DFT results

PBE+D3 run on LiLuF4 [I41/a] finished: volume = 12 Å³ per atom
r²SCAN0 run on layered LiCoO2 [R-3m] finished: bulk modulus = 177 GPa; vs experiment: bulk modulus 149 GPa (powder, high-pressure X-ray diffraction)